DFT results

| Crystal | Symmetry | Case | observed | Functional | Result |
|---|---|---|---|---|---|
| SrCaIrAuIn4 | P1, No. 1 | - | - | HSE06 | calculated energy gap 0.00 eV |
| ordered Ga0.5Al0.5Te0.125Se0.875 | P3m1, No. 156 | (0001) biaxial strain, ε = -0.75% | - | r2SCAN+D3(BJ) | lattice constant a 3.760 Å; lattice parameter c 32.78 Å; mass per unit volume 4.416 g/cm3; nearest-neighbor distance averaged over all atoms 2.456 Å; d_min(Ga–first shell) 2.416 Å; longest Ga–X distance (X = first-shell neighbor) 2.581 Å |
| Y4CoNi3Sn2 | Cm, No. 8 | (010) biaxial strain, ε = -1.5% | - | LDA | electronic density of states near the Fermi level (within about 0.2 eV) 0.711 states/eV per atom |
| Al8N2P4SbAs | Amm2, No. 38 | under uniaxial strain of -2.25% in the [001] direction | - | SCAN | electronic density of states near the Fermi level (within about 0.4 eV) 0.040 states/eV per atom |
| Ba2CuAgSb2 | P-6m2, No. 187 | uniaxial ε_[11-20] = +2%, ε⊥ = 0 | - | r2SCAN | nearest-neighbor distance averaged over all atoms 3.029 Å; d_min(Ag–first shell) 2.755 Å; longest Ag–X distance (X = first-shell neighbor) 2.773 Å |
| In6NSb2PAs2 | Cm | +2.4% biaxial strain in the (001) plane | - | r2SCAN+SOC | electronic density of states near the Fermi level (within about 0.4 eV) 0.108 states/eV per atom |
| PbSeS | P-4m2, No. 115 | - | - | rev-vdW-DF2 | mass per unit volume 6.263 g/cm3; nearest-neighbor distance averaged over all atoms 2.653 Å; lattice constant a 4.191 Å; lattice parameter c 9.606 Å; mean bond length between the Pb site and its 4 nearest neighbours 2.653 Å |
| Ni3Si4 | C2/m | - | - | r2SCAN | cell volume per atom 12.5 Å³ per atom |
| Ga7N3Sb2As2 | P1 | - | - | r2SCAN | cell volume per atom 18.3 Å³ per atom |
| Li2CdSiTe4 | I-42m | -2.25% uniaxial strain along [001] | - | PBEsol+D3 | calculated energy gap 1.30 eV |
| bismuthinite (Bi2S3) | Pnma | - | volume 25.35 Å³/atom (diffraction) | r2SCAN+D3(BJ) | cell volume per atom 25.0 Å³ per atom |
| ordered Ga0.5Al0.5BAs2 | P1, No. 1 | - | - | PET-OMat-S (machine-learned potential) | cell volume per atom 18.7 Å³ per atom |